zinc aluminate spinel was studied in LDA, where its conduction-band effective mass equals 0.35 m₀. Nb4C3Hf (P63/mmc) (ε_biax = +3% in the (0001) plane, all other strains zero) was studied in PBEsol, where its calculated band gap Eg equals 0.0 eV. MgZnAl4O8 (Cm) was studied in SevenNet-l3i5 (machine-learned potential), where its E_form equals -2.7 eV/atom. ordered W0.75Mo0.25Te2 (Pm) was studied in PBE+D3(BJ), where its E_form equals -0.1 eV/atom. HfVSi2 (R-3m) was studied in PBE (remark: doubtful: it includes the strain energy of another functional's geometry), where its E_form equals -0.4 eV/atom. Ca2SO (P4/mmm) was studied in vdW-DF-C09, where its calculated smallest valence-to-conduction band gap at the same k-point equals 2.183 eV. Experimentally, Li3Au (Fm-3m) has a volume of 15.64 Å³/atom (diffraction). Within MACE-MPA-0 (machine-learned potential), Li3Au (Fm-3m) is found to have a volume of 16 Å3/atom. Within PBEsol, ordered Sn0.25Ge0.5625Si0.1875 (P3m1) (+1.5% [0001] uniaxial strain) is found to have a cell length a of 4.121 Å, a c of 27.53 Å, a density of 4.974 g/cc, an average nearest-neighbor distance of 2.499 Å, a d_min(Si–first shell) of 2.424 Å and a largest Si–ligand distance in the first coordination shell of 2.562 Å. Within SevenNet-l3i5 (machine-learned potential), Cd4TeSeS2 (Cm) is found to have a volume of 29 Å3/atom. Within PET-OMat-S (machine-learned potential), ordered Cs0.75Rb0.25Cl (Cmmm) (biaxial ε∥ = -1%, (001) plane) is found to have a volume of 35 Å3/atom. As measured, AlN (P63mc) has a band gap of 6.2 eV (wurtzite, 300 K, direct). Within r²SCAN, wurtzite AlN (P63mc) is found to have a calculated smallest valence-to-conduction band gap at the same k-point of 4.938 eV. orthorhombic ferrous disulfide (biaxial ε∥ = -2%, (001) plane) was studied in GW (G0W0 from PBE), where its calculated band gap Eg equals 0.7 eV. ScGa2Al3N6 (P3m1) was studied in LDA (remark: doubtful: it includes the strain energy of another functional's geometry), where its E_form equals -1.4 eV/atom. Within PBEsol, FeNiB2 (P21/m) (+0.75% [100] uniaxial strain) is found to have a largest Fe–ligand distance in the first coordination shell of 2.149 Å and an average lateral strain of -0.256 %. Within PBEsol, Mg5Zn3SSe7 (R3m) (cell parameters taken from Cd5Zn3SSe7) is found to have a calculated smallest valence-to-conduction band gap at the same k-point of 1.397 eV. When KAgO (I-4m2) is measured, the volume is 22.34 Å³/atom (diffraction). Within PBE, KAgO (F-43m) is found to have a volume of 19 Å3/atom. Within PET-OMat-S (machine-learned potential), L21 FeCo2In (+1% [111] uniaxial strain) is found to have an energy difference ΔE with respect to the unstrained lattice of 0.888 meV per atom and an applied uniaxial stress (σ > 0 for tension) of 2.095 GPa. α-NaS (P-62m) (-3% uniaxial strain along [1-100]) was studied in PBE, where its average lateral strain equals 0.753 %. ordered Hf0.25Zr0.75O2 (P-4m2) (-1% [001] uniaxial strain) was studied in PET-MAD-S 1.6 (machine-learned potential), where its energy difference ΔE with respect to the unstrained lattice equals 1.029 meV per atom and its applied uniaxial stress (σ > 0 for tension) equals -2.990 GPa. HfSi4C3Ge2 (I-4m2) (-3% strain along the [001] axis, no transverse cell relaxation) was studied in PBEsol, where its DOS within ~0.2 eV of EF equals 0.282 states/eV per atom and its applied uniaxial stress (σ > 0 for tension) equals -6.878 GPa. Within PBE, Ge2SiN4 (P21/m) (-1.5% biaxial strain in the (001) plane) is found to have a conduction-band effective mass of 0.34 m₀. As measured, unstrained Mg2Ge (antifluorite, Fm-3m) has a smallest direct gap of 1.64 eV (E0 transition at k = 0, tentative assignment, electroreflectance). antifluorite dimagnesium germanide (Fm-3m) (cell parameters taken from Mg2Si) was studied in r²SCAN+D3(BJ), where its calculated smallest valence-to-conduction band gap at the same k-point equals 1.794 eV. Within PBEsol, VNiSi (F-43m) is found to have a net magnetization of 0.3 Bohr magnetons per atom. RuIr3Ni2Si3 (P3m1) was studied in r²SCAN, where its cell length a equals 3.851 Å, its c equals 9.976 Å, its density equals 11.40 g/cc, its average nearest-neighbor distance equals 2.357 Å, its d_min(Si–first shell) equals 2.261 Å and its largest Si–ligand distance in the first coordination shell equals 2.645 Å.